At the DFT-PBE level, SrPbTi2O6 in Pmm2, no. 25 (remark: doubtful) shows an effective mass of electrons of 0.95 m_e.
According to DFT-PBEsol, ordered RbTa0.5Nb0.5O3 in Pm, no. 6 (remark: doubtful) has a hole effective mass (harmonic mean over directions) of 1.642 m_e.
According to MACE-MPA-0 (machine-learned potential), cubic perovskite KBiO3 in Pm-3m has a formation enthalpy of -1.24 eV/atom.
According to rigid-ion Morse (force field), zinc metasilicate in R32, no. 155 (under uniaxial strain of -1% in the [0001] direction) has an atomic volume of 8.9 Å³/atom. In the lab, unstrained ZnSiO3 (C2/c) shows a volume of 11.05 Å³/atom (diffraction).